## GeSiC [Cm]
r²SCAN results
lowest q = 0 optical phonon frequency ν_opt (minus sign if imaginary): 126.1 cm^-1

## cubic SrAu4Ag [F-43m, No. 216]
PET-MAD-S 1.6 (machine-learned potential) results
lowest q = 0 optical phonon frequency ν_opt (minus sign if imaginary): 52.31 cm^-1

## orthorhombic Cd3ZnTe3S [Pmm2, No. 25], -1% uniaxial strain along [001]
Stillinger-Weber (force field) results
lowest q = 0 optical phonon frequency ν_opt (minus sign if imaginary): 57.47 cm^-1

## cubic VPt3 [Pm-3m, No. 221]
r²SCAN results
lowest q = 0 optical phonon frequency ν_opt (minus sign if imaginary): 114.4 cm^-1

## trigonal NaAgPtF6 [P312, No. 149]
r²SCAN results
lowest q = 0 optical phonon frequency ν_opt (minus sign if imaginary): -35.24 cm^-1

## AlBN2 [R3m], at 1.5 GPa
PBEsol results
lowest q = 0 optical phonon frequency ν_opt (minus sign if imaginary): 300.8 cm^-1
average κL at 300 K: 35.15 W/(m·K)
lattice contribution to the thermal conductivity normal to the c axis at 300 K: 31.35 W/(m·K)
average κL at 300 K (isotopically pure): 35.61 W/(m·K)

## cubic NbTiMn4 [F-43m, No. 216]
PET-OMat-S (machine-learned potential) results
lowest q = 0 optical phonon frequency ν_opt (minus sign if imaginary): 139.9 cm^-1

## monoclinic ThSe2Cl2 [C2/m, No. 12], -3% biaxial strain in the (001) plane
r2SCAN+D3(BJ) results
lowest q = 0 optical phonon frequency ν_opt (minus sign if imaginary): 39.16 cm^-1

## WPt3Zn2 [P4/mmm]
HSEsol results
lowest q = 0 optical phonon frequency ν_opt (minus sign if imaginary): 53.84 cm^-1

## rhombohedral NbWCuAl3 [R3m, No. 160]
PET-OMAD-S (machine-learned potential) results
lowest q = 0 optical phonon frequency ν_opt (minus sign if imaginary): 93.58 cm^-1

## MnP-type VS, +1.5% shear strain between [001] and [100]
PBEsol results
lowest q = 0 optical phonon frequency ν_opt (minus sign if imaginary): 131.4 cm^-1

## tetragonal BSi2P [I-42d, No. 122]
PBEsol results
lowest q = 0 optical phonon frequency ν_opt (minus sign if imaginary): 195.7 cm^-1

## tetragonal Sc2NiPd [P4/mmm, No. 123]
r²SCAN results
lowest q = 0 optical phonon frequency ν_opt (minus sign if imaginary): 110.6 cm^-1

## ε-Ti2N [P42/mnm], -3% biaxial strain in the (110) plane
GFN1-xTB (tight binding) results
lowest q = 0 optical phonon frequency ν_opt (minus sign if imaginary): -135.0 cm^-1

## tetragonal HfSiO4 [I41/amd, No. 141]
PBEsol results
lowest q = 0 optical phonon frequency ν_opt (minus sign if imaginary): 135.5 cm^-1
average κL at 300 K: 19.47 W/(m·K)
lattice contribution to the thermal conductivity normal to the c axis at 300 K: 18.67 W/(m·K)
κL along the c axis at 300 K: 21.06 W/(m·K)
average κL at 300 K (isotopically pure): 19.59 W/(m·K)
measured: thermal conductivity = 11 W/(m K) (polycrystal, 295 K), thermal conductivity = 13.3 W/(m K) (polycrystal, 97.6% dense, 303 K, laser flash and hot disk)

## hexagonal SrRu2Ga3 [P6/mmm, No. 191]
PET-MAD-S 1.6 (machine-learned potential) results
lowest q = 0 optical phonon frequency ν_opt (minus sign if imaginary): 101.9 cm^-1

## cubic ordered Mg0.25Hg0.75O [P-43m, No. 215]
HSE06 results
lowest q = 0 optical phonon frequency ν_opt (minus sign if imaginary): 37.17 cm^-1

## monoclinic ordered MgBr0.5I1.5 [Pm, No. 6], +3% uniaxial strain along [010], other dimensions held
rVV10 results
lowest q = 0 optical phonon frequency ν_opt (minus sign if imaginary): 56.68 cm^-1

## tetragonal RbInF2Cl2 [P4/mmm, No. 123]
PET-MAD-S 1.6 (machine-learned potential) results
lowest q = 0 optical phonon frequency ν_opt (minus sign if imaginary): 53.53 cm^-1

## BaMgCu2P2 [P-3m1], -1% biaxial strain in the (11-20) plane
PET-MAD-S 1.6 (machine-learned potential) results
lowest q = 0 optical phonon frequency ν_opt (minus sign if imaginary): 89.30 cm^-1

## trigonal HfAs2O6F2 [P-3m1, No. 164], on the lattice of HfP2O6F2
HSE06+D3 results
lowest q = 0 optical phonon frequency ν_opt (minus sign if imaginary): -124.2 cm^-1

## monoclinic Cu4SnSiS6 [Cm, No. 8], -3.6% biaxial strain in the (001) plane, other dimensions held
HSE06 results
lowest q = 0 optical phonon frequency ν_opt (minus sign if imaginary): 60.60 cm^-1

## tetragonal In4GeSb2Se [I-42m, No. 121]
PET-MAD-S 1.6+D3(BJ) (machine-learned potential) results
lowest q = 0 optical phonon frequency ν_opt (minus sign if imaginary): 37.62 cm^-1

## monoclinic Y6Zn4AlGa [C2/m, No. 12]
r²SCAN results
lowest q = 0 optical phonon frequency ν_opt (minus sign if imaginary): 70.79 cm^-1

## rhombohedral Cd3Zn2Se2Te3 [R3m, No. 160], +1.5% biaxial strain in the (0001) plane
PET-OMat-S (machine-learned potential) results
lowest q = 0 optical phonon frequency ν_opt (minus sign if imaginary): 24.07 cm^-1

## rhombohedral MgSiO3 [R3c, No. 161]
PET-OMat-S (machine-learned potential) results
lowest q = 0 optical phonon frequency ν_opt (minus sign if imaginary): 260.1 cm^-1
average κL at 300 K: 15.21 W/(m·K)
lattice contribution to the thermal conductivity normal to the c axis at 300 K: 15.13 W/(m·K)
κL along the c axis at 300 K: 15.36 W/(m·K)
average κL at 300 K (isotopically pure): 15.40 W/(m·K)
measured: MgSiO3 (enstatite, Pbca): thermal conductivity = 4.34 W/(m K) (293 K), thermal conductivity = 4.5 W/(m K) (298 K, average of literature measurements, mostly 20-35 C)

## Ir2PtNi [I-4m2], +1.5% biaxial strain in the (001) plane, other dimensions held
HSE06 results
lowest q = 0 optical phonon frequency ν_opt (minus sign if imaginary): 133.0 cm^-1

## tetragonal Ir3Ga2Al [P4/mmm, No. 123]
HSE06 results
lowest q = 0 optical phonon frequency ν_opt (minus sign if imaginary): 74.15 cm^-1

## tetragonal NbRh3Ga2 [P4/mmm, No. 123]
HSE03 results
lowest q = 0 optical phonon frequency ν_opt (minus sign if imaginary): 96.63 cm^-1

## anti-CdI2-type Ta2C, +1.6% biaxial strain in the (11-20) plane, other dimensions held
PBEsol results
lowest q = 0 optical phonon frequency ν_opt (minus sign if imaginary): 117.0 cm^-1

## trigonal Sr2OsO6 [P-3, No. 147]
r2SCAN+D3(BJ) results
lowest q = 0 optical phonon frequency ν_opt (minus sign if imaginary): 72.20 cm^-1
mean clamped-ion dielectric constant: 6.273
polarization-averaged long-wavelength refractive index: 2.505

## orthorhombic Li5NBr2 [Immm, No. 71]
PBEsol results
lowest q = 0 optical phonon frequency ν_opt (minus sign if imaginary): 80.71 cm^-1
average κL at 300 K: 2.307 W/(m·K)
average κL at 300 K (isotopically pure): 2.325 W/(m·K)